Calculated properties

Q: What does PET-MAD-S 1.6 (machine-learned potential) give for ordered TiTa0.5Nb0.5C2 (P4mm)?
A: The VRH shear modulus G is 176.7 GPa, the modulus of elasticity (Hill average) is 427.8 GPa, the C11 is 473.5 GPa, the C12 is 185.1 GPa, the C13 is 84.20 GPa and the C33 is 566.0 GPa.

Q: What does SevenNet-0 (machine-learned potential) give for K2AuCoO4 (Pm)?
A: The elastic Debye temperature θD is 201.8 K.

Task: estimate the optPBE-vdW result for VPd (Pmma) (+0.75% uniaxial strain along [100]).
Answer: DOS near EF (about ±0.2 eV) 1.341 states/eV per atom, mean magnitude of the group velocity on the Fermi surface 2.595 10⁵ m/s, strain energy 0.686 meV/atom and axial stress under uniaxial loading (tensile positive) 1.810 GPa

Q: What does HSE06+D3(BJ) give for Zr3S3Se2Te (P3m1)?
A: The C33 is 59.97 GPa, the C44 is 17.89 GPa and the Poisson's ratio (Voigt–Reuss–Hill average) is 0.216.

Q: What does r2SCAN give for GdGa3O6 (R3)?
A: The K0 is 185 GPa.

Q: What does PBEsol give for BaSr2CoSi2O8 (P-3m1) (remark: without LO-TO splitting)?
A: The highest phonon wavenumber at q = 0 (without LO–TO splitting) is 992 1/cm.

Q: What does SCAN+rVV10 give for K2SnTaO6 (Fm-3m)?
A: The DOS near EF (about ±0.2 eV) is 0.497 states/eV per atom.

Q: What does SCAN+rVV10 give for WTiO4 (Imm2)?
A: The DOS near EF (about ±0.2 eV) is 0.280 states/eV per atom.

Q: What does PET-MAD-S 1.6 (machine-learned potential) give for Zr2AgGa (Fm-3m)?
A: The lowest optical-branch frequency at the BZ center (negative for an imaginary mode) is 113.3 1/cm.

Q: What does PBEsol+U+SOC give for Pb2Mn2S3Te (Pm) (remark: not the ground state)?
A: The net spin moment is 1.2 Bohr magnetons per atom.

Q: What does PET-OMAD-S (machine-learned potential) give for BaZnBiBr (R-3m)?
A: The formation energy from the elements is -1.0 eV/atom.

Q: What does HSE12s give for rhombohedral Sb (R-3m) (-1.5% biaxial strain in the (10-10) plane)?
A: The calculated E_gap is 0.0 eV.
In experiments on unstrained Sb (amorphous), the band gap is 0.1 eV.

Task: estimate the LDA result for MgScAuPt (P4mm) (fixed MgScIrPt cell).
Answer: DOS near EF (about ±0.2 eV) 0.407 states/eV per atom and mean magnitude of the group velocity on the Fermi surface 7.353 10⁵ m/s

Task: estimate the HSE06 result for cubic perovskite CsMgCl3 (at a pressure of 1 GPa).
Answer: calculated direct band gap 5.840 eV
Measurements on CsMgCl3 (P63/mmc) at ambient pressure find a band gap of 8.5 eV.

Q: What does PBEsol give for RbCdSbBr3Cl3 (P1) (-0.8% uniaxial strain parallel to [100])?
A: The mean atomic volume is 35 Å³ per atom.

Q: What does PBEsol give for CsRbThBaS4 (P2/m)?
A: The lowest optical-branch frequency at the BZ center (negative for an imaginary mode) is 44.52 1/cm, the direction-averaged optical dielectric constant is 4.623 and the polarization-averaged long-wavelength refractive index is 2.150.